* LaPd2SbAs in Cmcm: HSE calculated electronic band gap 0.00 eV
* Cu2Ga2Se3S in C2, monoclinic: B3LYP calculated electronic band gap 1.79 eV [observed: CuGaS0.5Se1.5 (alloy, I-42d): band gap = 1.87 eV (experimental value quoted from Samanta)]
* Th2NAsO in P3m1, trigonal: PBE0 calculated electronic band gap 2.19 eV
* C5H3ClN2O2 in P1, triclinic, at 4 GPa: vdW-DF3-opt1 calculated electronic band gap 2.11 eV
* Zr-Ru-Pd-Ga compound ZrRuPdGa in F-43m, cubic: HISS calculated electronic band gap 0.00 eV
* CdHgZn2Se4 in P-42m, on the lattice of CdHgZn2S4: CAM-B3LYP calculated electronic band gap 4.17 eV
* cesium auride in Fm-3m, cubic: GGA-PBEsol calculated electronic band gap 1.90 eV [observed: CsAu (Pm-3m): optical gap = 2.6 eV (optical absorption)]
* Ga3AlPN3 in Pm: SG4 calculated electronic band gap 0.00 eV
* Hf2PdN (hafnium palladium nitride) in P63/mmc, hexagonal: HISS calculated electronic band gap 0.00 eV
* HfTi3Zr4N2 (hafnium titanium zirconium nitride) in Fmmm, orthorhombic: r2SCAN+SOC calculated electronic band gap 0.00 eV
* Mn-Au-Ga compound MnAu2Ga in Fm-3m, cubic, ε = +2.4% along [110], all other strain components zero: WC calculated electronic band gap 0.00 eV
* Sb3GaSe2S2Te2 in Cm, monoclinic: M05-2X calculated electronic band gap 3.01 eV